Computed values

compound; space group; case; method; remark; result; experimental value
Au₃Zn₂Al; Cmmm, No. 65; at 7.5 GPa; HSE06 hybrid DFT; without LO-TO splitting; ω_max(Γ) 274 cm^-1; -
AlPO₄; P2₁, No. 4; -1.2% biaxial strain in the (001) plane; r²SCAN+D3(BJ)-ATM; -; calculated E_g 6.37 eV; unstrained AlPO4 (phase not stated): optical gap 8.1 eV
Sr₂HfSe₄; I4/mmm, No. 139; -; MACE-MPA-0 (machine-learned potential); -; formation energy per atom -1.64 eV atom⁻¹; -
Ti₃FeRh₂; P4/mmm, No. 123; on the lattice of Zr3FeRh2; optB88-vdW; -; "electronic density of states near the Fermi level (within about 0.2 eV) 1.147 states/eV per atom; spin polarization near the Fermi level 13.01 %; highest spin moment of any atom 1.600 μB"; -
TeS₂; R3̄m, No. 166; +2.4% uniaxial strain along [11-20]; r²SCAN-L; -; calculated E_g 0.21 eV; -
RhCu₅; P4/mmm, No. 123; on the lattice of AuCu5; DFT (PBEsol); -; "basal-plane resistivity due to electron-phonon scattering at 300 K 8.585 μΩ·cm; phonon-limited resistivity along the c axis at 300 K 13.72 μΩ·cm; electron-phonon coupling strength λ 0.255; conduction-electron mean free path at 300 K 10.97 nm"; -
Te; Pm3̄m, No. 221; -; PET-OMAD-S (machine-learned potential); -; volume per atom 31.1 Å^3/atom; Te (P3121): volume 33.99 Å³/atom (diffraction)
Rb₂H₂Se; C2/c, No. 15; -; DFT (PBEsol); -; incompressibility 16 GPa; -
Zn₂LaAs₂; P3̄m1, No. 164; -; HSE12; -; electronic density of states near the Fermi level (within about 0.2 eV) 0.291 states/eV per atom; -
monoclinic Cu₂SiS₃; -; +3% biaxial strain in the (001) plane; r2SCAN meta-GGA; without LO-TO splitting; ω_max(Γ) 526 cm^-1; -
Sn₄TiS₄Se₆; P3m1, No. 156; -; HISS; -; calculated E_g 1.40 eV; -
Bi₂O₂S; Pnnm, No. 58; +0.5% uniaxial strain along [001]; DFT (PBEsol); "doubtful: this method may have relaxed the cell to another structure than the given one; without LO-TO splitting"; ω_max(Γ) 516 cm^-1; -
Ti₄GaC₂As; P6̄m2, No. 187; -; optB88-vdW; -; electronic density of states near the Fermi level (within about 0.2 eV) 0.586 states/eV per atom; -
NbCoMo₄; Cmm2, No. 35; +2.4% biaxial strain in the (001) plane; HISS; -; calculated E_g 0.00 eV; -
ordered Rb₀.₅Cs₀.₅ScTe₂; P6̄m2, No. 187; -; evGW@r²SCAN; -; calculated E_g 2.68 eV; -
TaMo₄W; Amm2, No. 38; -; r²SCAN+SOC; -; "electronic density of states near the Fermi level (within about 0.4 eV) 0.473 states/eV per atom; mixing energy relative to Ta₅W and Mo₅W in the Cmmm structure -91.45 meV/atom"; -
ordered LiBa₀.₅Ca₀.₅As; P3̄m1, No. 164; on the lattice of Li2BaCaP2; DFT-LDA; -; lowest zone-centre optic mode frequency (negative when imaginary) 84.24 cm^-1; -
WNi₃Mg₂; P4/mmm, No. 123; -; r2SCAN meta-GGA; -; "cell length a 2.739 Å; cell parameter along the c axis 10.71 Å; volumetric mass density 8.448 g/cm3; average nearest-neighbour interatomic distance 2.612 Å; mean Mg–neighbor distance (12 nearest neighbors) 2.679 Å"; -
H₄FeO₂Br₂; C2/m, No. 12; -; HLE16; -; calculated E_g 0.00 eV; -
Nb₃V₃C₂N₄; P3m1, No. 156; -; DFT (PBEsol); -; lowest zone-centre optic mode frequency (negative when imaginary) 83.22 cm^-1; -
Cs₄TlI₅; I4, No. 79; -; r2SCAN meta-GGA; -; "volumetric mass density 4.060 g/cm3; average nearest-neighbour interatomic distance 3.650 Å; cell length a 12.06 Å; cell parameter along the c axis 7.708 Å; mean shortest distance from I to any other atom 3.575 Å"; -
ordered Ga₀.₂₅Al₀.₇₅P₀.₂₅As₀.₇₅; Amm2, No. 38; +3% biaxial strain in the (001) plane; r2SCAN meta-GGA; -; "strain energy 14.69 meV/atom; average in-plane stress (tensile positive) 3.435 GPa"; -
CaScAs; P4/nmm; -; HSE06 hybrid DFT; without LO-TO splitting; ω_max(Γ) 275 cm^-1; -
GaGe₃C₃N; Pm, No. 6; on the lattice of GaSi3C3N; DFT-LDA; -; calculated lowest direct band-gap energy E_dir 3.146 eV; -